DFT results

We ran DFT (PBEsol) on SnSi3 (Cmcm) and found that its polycrystalline shear wave velocity is 3.578 km/s and its elastic Debye temperature θ$_{D}$ is 414.1 K. We ran GW (G0W0@r2SCAN) on hexagonal CsCaCO$_{3}$F (P$\bar{6}$m2) and found that its theoretical E$_{g}$^dir is 6.961 eV. When orthorhombic LuCu$_{4}$Ga (Cmmm) is calculated with r2SCAN meta-GGA, the cell volume per atom is 14.6 Å³/atom. As measured, unstrained In2O3 (Ia-3) has a band gap of 2.7 eV. When Rh2O3(II)-type indium oxide (-0.75% uniaxial strain along [010]) is calculated with evGW0@PBEsol, the theoretical E$_{g}$^dir is 1.963 eV. When cubic WMoPtAl (F$\bar{4}$3m) is calculated with HSE06 hybrid DFT, the elastic stiffness constant C$_{44}$ is 115.7 GPa, the isotropic Poisson ratio (VRH) is 0.365, the longitudinal wave speed c$_{L}$ in a polycrystal is 5.000 km/s, the polycrystalline shear wave velocity is 2.305 km/s and the elastic Debye temperature θ$_{D}$ is 312.9 K. We ran r2SCAN meta-GGA on orthorhombic Rh$_{2}$Ru (Immm) and found that its density is 12.42 g/cm^3, its ⟨d$_{NN}$⟩ is 2.656 Å, its cell length a is 2.682 Å, its b-axis length is 3.796 Å, its cell length c is 8.063 Å and its mean bond length between the Ru site and its 12 nearest neighbours is 2.681 Å. We ran PET-OMat-S (machine-learned potential) on monoclinic Mg$_{2}$Si$_{2}$P$_{3}$As (C2) and found that its E$_{form}$ is -0.40 eV/atom. We ran PET-OMAD-S (machine-learned potential) on SiGe7 (P-4m2) (-1% uniaxial strain along [110]) and found that its lowest zone-center optical phonon frequency (negative if imaginary) is 67.11 cm⁻¹. When orthorhombic Al$_{6}$P$_{5}$As (C222) (+2.4% uniaxial strain along [010], other dimensions held) is calculated with r2SCAN meta-GGA, the ⟨d$_{NN}$⟩ is 2.397 Å, the minimum distance from Al to its nearest neighbors is 2.390 Å and the d$_{max}$ from Al to its first coordination shell is 2.453 Å. When tetragonal Ga$_{2}$AlNAs$_{2}$ (I$\bar{4}$m2) is calculated with PET-OMat-S (machine-learned potential), the cell volume per atom is 19.1 Å³/atom. When ZnSiP2 (I-42d) at ambient pressure is measured, the highest zone-centre phonon is 494 cm⁻¹ (optical phonon spectroscopy). We ran DFT (PBEsol) on chalcopyrite zinc silicon phosphide (I$\bar{4}$2d) (at 10 GPa) (remark: without LO-TO splitting) and found that its maximum zone-center phonon frequency (no LO-TO splitting) is 542 cm⁻¹. When RuPt3Cu2Al6 (I4mm) is calculated with TM (remark: doubtful: the cell and its end members may not have kept one structure), the mixing energy relative to Ru$_{2}$CuAl$_{3}$ and Pt$_{2}$CuAl$_{3}$ in the P4/mmm structure is -15.38 meV/atom. We ran r2SCAN+D3(BJ) on monoclinic CdHg$_{3}$O$_{4}$ (Pm) (-1% biaxial strain in the (010) plane) (remark: without LO-TO splitting) and found that its maximum zone-center phonon frequency (no LO-TO splitting) is 596 cm⁻¹. When tetragonal SrCd$_{4}$ (I4/mmm) is calculated with HSE06 hybrid DFT, the cell volume per atom is 27.5 Å³/atom. We ran DFT (PBEsol) on BaSnF4 (P4/mmm) and found that its effective mass of electrons is 0.52 m_e. When TiTaNb (P3m1) is calculated with PET-OMat-S (machine-learned potential), the E$_{form}$ is 0.02 eV/atom. When monoclinic CsBeBrCl$_{2}$ (Cc) (-2.4% uniaxial strain along [100]) is calculated with r2SCAN meta-GGA, the d$_{max}$ from Cs to its first coordination shell is 3.655 Å and the mean lateral strain ε$_{lat}$ is 0.387 %. We ran PBEsol+DMFT on orthorhombic FeSeS (Pmn2$_{1}$) (+2.25% shear strain between [010] and [001]) and found that its largest paramagnetic-state d-shell local moment at long times is 0.023 Bohr magnetons and its instantaneous d-shell moment (maximum over sites) is 1.466 Bohr magnetons. We ran r2SCAN meta-GGA on tetragonal Zn$_{2}$Be$_{3}$Te$_{5}$ (I$\bar{4}$m2) and found that its density is 5.298 g/cm^3, its ⟨d$_{NN}$⟩ is 2.502 Å, its cell length a is 4.121 Å, its cell length c is 29.37 Å and its mean bond length between the Be site and its 4 nearest neighbours is 2.476 Å. When tetragonal CaMg$_{2}$Pt$_{3}$ (P4/mmm) is calculated with DFT (PBEsol), the cell volume per atom is 16.7 Å³/atom. We ran r2SCAN+rVV10 on MgGe2I6 (C2/m) (remark: without LO-TO splitting) and found that its maximum zone-center phonon frequency (no LO-TO splitting) is 230 cm⁻¹. When tetragonal SrPdSn$_{3}$ (I4mm) is calculated with DFT (PBEsol), the electrical resistivity at 300 K is 22.5 uOhm cm. We ran DFT (PBEsol) on orthorhombic MgTaAu$_{2}$ (Pmmm) (remark: doubtful) and found that its cell length c is 7.808 Å. We ran DFT (PBEsol) on rhombohedral Ga$_{4}$Al$_{3}$NP$_{6}$ (R3m) and found that its cell volume per atom is 18.8 Å³/atom. We ran HSE06 hybrid DFT on tetragonal Y$_{6}$Cd$_{2}$AlIn$_{3}$ (I4mm) and found that its E$_{form}$ is -0.52 eV/atom. We ran DD-r2SCANH on CsLiCdTeSe (C2221) and found that its theoretical energy band gap is 3.22 eV. We ran optPBE-vdW on Sr2CaPbTe4 (P2/m) and found that its cell volume per atom is 36.4 Å³/atom. When hexagonal Hf$_{2}$GaO (P6$_{3}$/mmc) is calculated with r2SCAN meta-GGA, the density is 12.09 g/cm^3, the ⟨d$_{NN}$⟩ is 2.448 Å, the cell length a is 3.070 Å, the cell length c is 14.90 Å and the mean bond length between the O site and its 6 nearest neighbours is 2.311 Å. In experiments on unstrained MnS2 (Pa-3), the ordered moment is 5 μB (for Mn, 4.2 K). When MnS2 (R-3m) (+1.2% biaxial strain in the (0001) plane) is calculated with HSE06 hybrid DFT, the largest local spin magnetic moment μ$_{spin}$ is 3.439 Bohr magnetons. When Sc2CoAg (P4/mmm) (at 3 GPa) is calculated with HSE06 hybrid DFT, the net magnetic moment μ is 0.22 μB per atom. When tetragonal BaZrCu (P4/nmm) is calculated with r2SCAN meta-GGA, the cell volume per atom is 27.7 Å³/atom. When tetragonal PbS$_{2}$ (lead(IV) sulfide) (I4/mcm) is calculated with LAK, the theoretical energy band gap is 0.72 eV.